| formula | symmetry | system | theory | remark | result | expt. |
|---|---|---|---|---|---|---|
| GaAl2PAs2 | Imm2 | neutral point defect V_As, 30-atom cell, from the pure elements | MACE-MPA-0 (machine-learned potential) | - | formation energy 3.2 eV | - |
| MoS2 | - | isolated sheet | DFT (LDA) | doubtful: it includes the strain energy of another functional's geometry | E_form -1.0 eV/atom | - |
| HfZr2CN2 | P-3m1 | neutral Hf-on-Zr antisite, 24-atom cell, from the pure elements | DFT-PBEsol | - | formation energy -0.1 eV | - |
| (010)-oriented TiSi surface | Cmmm | 4.1 Å film | DFT-PBE | doubtful: it includes the strain energy of another functional's geometry | surface energy γ 1.0 J/m2 | - |
| FeB | Pnma | - | DFT-PBEsol | - | magnetic moment per atom 0.6 Bohr magnetons per atom | saturation moment per atom = 0.56 μB (extrapolated to 0 K) |
| ScGa2AlN4 | P-42m | point defect C_N, 25% C | DFT-PBEsol | - | cell parameter a 4.623 Å; cell parameter along the c axis 4.565 Å; average of the 4 shortest interatomic distances from the doping site 2.032 Å; atomic volume change ΔΩ/Ω_0 2.915 % | - |
| AlSb | F-43m | (110) surface, 19.8 Å film | DFT-PBEsol | - | CBM depth below vacuum 4.2 eV | electron affinity = 3.65 eV (single crystal, (110) face, photoelectric threshold minus gap) |
| Hf4Al2CN | P-3m1 | - | PET-OMat-S (machine-learned potential) | - | cell volume per atom 16 Å³/atom | - |
| Pt2CuAl6 | P-3m1 | neutral Pt-on-Al antisite (next to 6 Al, 3 Cu and 1 Pt), 36-atom cell | DFT-PBEsol | - | electronic DOS in a window of about ±0.4 eV centered on the Fermi energy 0.361 states/eV per atom | - |
| GeSiN2O | Cm | neutral point defect Si_Ge, 30-atom cell, from the pure elements | DFT (r2SCAN) | doubtful: it includes the strain energy of another functional's geometry | formation energy -2.8 eV | - |
| Ga5Al3Se8 | P3m1 | neutral point defect V_Se (site 6 of 8), 48-atom cell, from the pure elements | PBE+D4 | doubtful: it includes the strain energy of another functional's geometry | formation energy 2.8 eV | - |
| AlBN2 | P3m1 | point defect Mg_Al, 1 in 9 | DFT-PBE | - | substitution energy 3.5 eV | - |
| (11-20)-oriented Hg4ZnS5 surface | R3m | 6.2 Å film | DFT (LDA) | doubtful: it includes the strain energy of another functional's geometry | surface energy γ 0.4 J/m2 | - |
| NiAgCu2 | P-3m1 | - | EAM (force field) | - | single-crystal elastic constant C44 26.79 GPa; Poisson's ratio (Hill) 0.381; aggregate compressional wave velocity V_P 4.131 km s⁻¹; transverse elastic wave velocity in the polycrystal 1.810 km s⁻¹; θ_D from elastic constants 256.4 K | - |
| GePbN2O | Cm | - | MACE-MPA-0+D3(BJ) (machine-learned potential) | - | cell volume per atom 16 Å³/atom | - |
| delta-GaSe | - | isolated sheet, 1 layer | HSE06@PBE | - | theoretical bandgap 2.9 eV | GaSe (P63mc): band gap = 2.3 eV (film, 3 layers, 77 K, scanning tunnelling spectroscopy) |
| Ir3Al | Pm-3m | - | DFT-PBEsol | - | electronic DOS in a window of about ±0.4 eV centered on the Fermi energy 0.915 states/eV per atom | - |
| alpha-Si3N4 | P31c | point defect C_N (site 3 of 4), 1 in 16 | DFT (r2SCAN) | - | theoretical largest eigenvalue gap in the neighborhood of the Fermi level 3.284 eV; theoretical energy of the lowest unoccupied state relative to the highest occupied state 1.240 eV | undoped Si3N4 (P31c): optical gap = 5.6 eV (powder, diffuse reflectance edge) |
| (001)-oriented monoclinic GaAlO3 surface | - | 22.2 Å film | DFT-PBEsol | - | surface energy γ 1.3 J/m2 | - |
| HfTaSe4 | P2/m | isolated sheet, 2 layers | DFT (LDA) | - | electronic DOS in a window of about ±0.2 eV centered on the Fermi energy 0.386 states/eV per atom | - |
| (001)-oriented CeTe surface | Fm-3m | 6.2 Å film | RPBE | - | electron work function 3.1 eV | - |
| BiSeI | Pnma | Te substituting for I, 1 in 8 | PET-OMat-S+D3(BJ) (machine-learned potential) | - | substitution energy 1.5 eV | - |
| (10-10)-oriented MnPdGe surface | P-62m | 10.0 Å film | DFT (LDA) | - | electron work function 4.8 eV | - |
| (11-20)-oriented Cd2PI surface | P3m1 | 4.3 Å film | DFT-PBE | - | CBM depth below vacuum 3.2 eV | - |
| TiSn2NbS8 | P3m1 | point defect As_S (site 2 of 8), 4.17% As | PBE+D3(BJ) | - | cell parameter a 3.523 Å; cell parameter along the c axis 22.57 Å; average of the 3 shortest interatomic distances from the doping site 2.580 Å; atomic volume change ΔΩ/Ω_0 -0.692 % | - |
| (111)-oriented Al surface | Fm-3m | 7.0 Å film | DFT-PBEsol | doubtful | electronic DOS in a window of about ±0.2 eV centered on the Fermi energy 0.332 states/eV per atom | - |
| NiAs-type PtBi | P63/mmc | neutral Bi vacancy, 48-atom cell, Bi-rich | MACE-MPA-0 (machine-learned potential) | - | formation energy 2.0 eV | - |
| CdSnPAs | R3m | (11-20) surface, 8.5 Å film | DFT-PBEsol | - | CBM depth below vacuum 4.5 eV | - |
| 1T'-TaTe2 | C2/m | - | DFT-PBEsol | - | cell volume per atom 25 Å³/atom | volume = 26.32 Å³/atom (diffraction) |
| (010)-oriented orthorhombic PtSi surface | Pnma | 3.6 Å film | DFT-PBEsol | - | electron work function 5.1 eV | PtSi (Pnma): work function = 5.4 eV (approximate mid-value of reported values) |
| NaMgAs | P4/nmm | neutral point defect As_i, 48-atom cell, from the pure elements | AM05 | doubtful: it includes the strain energy of another functional's geometry | formation energy 1.9 eV | - |
| NbMoAs2 | Imm2 | (100) surface, 8.3 Å film | PET-OMat-S (machine-learned potential) | - | surface energy γ 1.7 J/m2 | - |